DFT results

| formula | space group | system | method | remark | maximum local spin moment [Bohr magnetons] | experiment |
|---|---|---|---|---|---|---|
| VInF₃ | C2/m | (110) face, 11.1 Å thick layer | DFT-PBEsol | - | 1.933 | - |
| NdZnAsO | P4/nmm | (100) face, 4.0 Å thick layer | DFT-r2SCAN | - | 2.713 | - |
| Mn₅NiS₈ | I4̄m2 | - | HISS | - | 4.056 | - |
| CuGaCr4S8 | F-43m | - | DFT (LDA) | not the ground state; doubtful: the moment doesn't fit the electron count, so bands are partly filled on this k-mesh | 3.178 | ordered moment = 2.47 μB (for Cr, 2 K, powder neutron diffraction) |
| β-beryllium oxide | - | ruthenium at the beryllium position, 1 in every 16 substituted | DFT-HSE06 | doubtful: two programs disagree under PBEsol | 1.544 | - |
| AgCoF₄ | Cmmm | (010) face, 14.5 Å thick layer | r2SCAN+rVV10 | not the ground state | 3.137 | - |
| Mg2Si | Fm-3m | Nb substituting for Mg, 3.85% Nb | mTASK | - | 1.638 | - |
| Zr₂FePtSb₂ | I4̄2d | neutral iron antisite on the platinum site, 24 atoms per supercell | SCAN | - | 1.735 | - |
| VCu3O6 | Cmc21 | - | DFT-r2SCAN | - | 0.659 | - |
| MgMnSi | P4/nmm | (100) face, 3.8 Å thick layer | DFT-HSE06 | doubtful: the result may owe much to the strain of another method's geometry | 3.545 | - |
| Ir₂MnTe₆ | C2/m | (010) face, 4.0 Å thick layer | HSEsol | - | 4.441 | - |
| Li4MoO5 | P-1 | P substituting for O (site 2 of 5), 1 in 20 | DD-PBE0 | doubtful: differences from other cells or methods may come from unequal k-meshes, smearings or other settings | 0.491 | - |
| CuZn₂P₂O₈ | P1̄ | (001) face, 6.1 Å thick layer | vdW-DF-C09 | - | 0.553 | - |
| MnNiF6 | R-3 | - | DFT-PBEsol | - | 2.583 | - |
| CeRuSiH | P4/nmm | - | N12 | - | 0.704 | ordered moment = 1.68 μB (for Ce, 1.5 K, neutron powder diffraction) |
| Ti2RhNiSb2 | R3m | (11-20) surface, 4.2 Å film | DFT-r2SCAN | - | 0.561 | - |
| FrCuCl₃ | C2/c | - | SOGGA | - | 0.503 | - |
| ferrous pyrophosphate | C2/m | (010) face, 8.0 Å thick layer | DFT-r2SCAN | - | 3.653 | - |
| cesium manganese bromide | P6₃/mmc | (101̄0) face, 6.5 Å thick layer | HISS | not the ground state | 4.687 | - |
| Pd3Cu | Pm-3m | Co substituting for Cu, 1 in 8 | DFT-PBEsol | - | 2.080 | - |
| pyrite-type magnesium peroxide | - | arsenic at the magnesium position, 1 in every 16 substituted | DFT-r2SCAN | doubtful: the cell's symmetry or starting geometry may have kept it from a lower structure | 0.068 | - |
| Cu2MnSiS4 | I-42m | (100) surface, 7.9 Å film | DFT-r2SCAN | - | 4.265 | - |
| PbTi3O7 | P21/m | In substituting for Pb, 1 in 4 | DFT-r2SCAN | - | 0.145 | - |
| CsVMo₂O₈ | P3̄m1 | (101̄0) face, 9.8 Å thick layer | DFT (LDA) | - | 1.165 | - |